DFT-PBEsol run on BaTe3 in P-421m finished: lattice constant a = 7.881 Å, lattice constant c = 4.245 Å, density = 6.553 g/cm³, mean distance to the nearest neighbour = 3.121 Å [experimental value: a = 7.915, c = 4.43 Å]
WC run on ZnSiCl6 in #148 (remark: doubtful: it includes the strain energy of another functional's geometry) finished: formation energy = -1.0 eV per atom
PET-OMat-S (machine-learned potential) run on BeBi3PS4 in P-43m finished: volume = 25 Å³ per atom
LAK run on SnAlSr in #194 finished: density of states within about 0.4 eV of the Fermi level = 0.206 states/eV per atom
hybrid DFT (HSE06) run on TiWO5 in I4mm, at 6 GPa finished: computed band gap = 2.1 eV
PBE+D3(BJ) run on SnZrS2Se2 in #6 finished: shortest distance from Se to its first shell of neighbours = 2.665 Å, longest distance from Se to its first shell of neighbours = 2.781 Å
DFT-PBE run on NiPdPt2Ge4 in #6, at 3 GPa finished: volume = 16 Å³ per atom
DFT (r2SCAN) run on cubic germanium telluride in #225 finished: volume = 27 Å³ per atom [experimental value: volume = 26.81 Å³/atom (diffraction)]
DFT-PBEsol run on AlGa5N6 in #146, -2.4% biaxial strain in the (0001) plane finished: mean electron effective mass = 0.21 electron masses
DFT-PBEsol run on Zn2MgTe3 in #115 finished: hole mass (harmonic mean over directions) = 0.281 m_e
DFT (r2SCAN) run on KRbTe3 in #36 (remark: doubtful) finished: mean electron effective mass = 0.48 electron masses
DFT-PBE run on CuRh in #51, +2.4% uniaxial strain along [010] finished: lattice constant a = 4.317 Å, lattice constant b = 2.750 Å, lattice constant c = 4.496 Å, density = 10.36 g/cm³, mean distance to the nearest neighbour = 2.613 Å, shortest distance from Cu to its first shell of neighbours = 2.606 Å
DFT (r2SCAN) run on Ti3MoSi2Ge2 in #25 finished: volume = 15 Å³ per atom
DFT-PBEsol run on K2HgO2 in I4/mmm, -1% uniaxial strain along [110] (remark: without LO-TO splitting) finished: highest zone-center phonon frequency = 615 cm⁻¹
DFT-PBE run on Ni3Co3Ru2 in #99 finished: volume = 12 Å³ per atom
PBE+D3(BJ) run on MoWSe4 in #187, -0.75% uniaxial strain along [0001] finished: lowest optical phonon at the zone centre (negative if imaginary) = 30.01 cm⁻¹
DFT (LDA) run on Pt2S2SeTe in P3m1 finished: density of states within about 0.2 eV of the Fermi level = 0.577 states/eV per atom
PET-OMat-S (machine-learned potential) run on Mo2Ti2C3 in #160 finished: bulk modulus = 215 GPa
PET-OMat-S (machine-learned potential) run on CrV3O8 in #12, +3% biaxial strain in the (100) plane finished: energy relative to the unstrained cell = 13.73 meV/atom, mean in-plane stress, positive in tension = 7.550 GPa
DFT (r2SCAN) run on Ag3ClBr2 in P-3m1 (remark: doubtful) finished: hole mass (harmonic mean over directions) = 0.612 m_e
DFT (r2SCAN) run on PtSn4 in Ccce, +0.5% biaxial strain in the (001) plane finished: longest distance from Pt to its first shell of neighbours = 2.818 Å, strain normal to the (001) plane = -0.369 %
PBE0@PBE run on Mg6S3Se2Te in Cm finished: computed smallest direct gap = 3.631 eV
DFT-PBEsol run on MoWN2 in #164, -0.5% biaxial strain in the (0001) plane finished: density of states within about 0.2 eV of the Fermi level = 0.434 states/eV per atom, mean Fermi velocity = 7.468 10⁵ m/s, energy relative to the unstrained cell = 0.999 meV/atom, mean in-plane stress, positive in tension = -3.639 GPa
PET-MAD-S 1.6 (machine-learned potential) run on Sn2In2AuSb in #160, -1.2% biaxial strain in the (0001) plane finished: volume = 27 Å³ per atom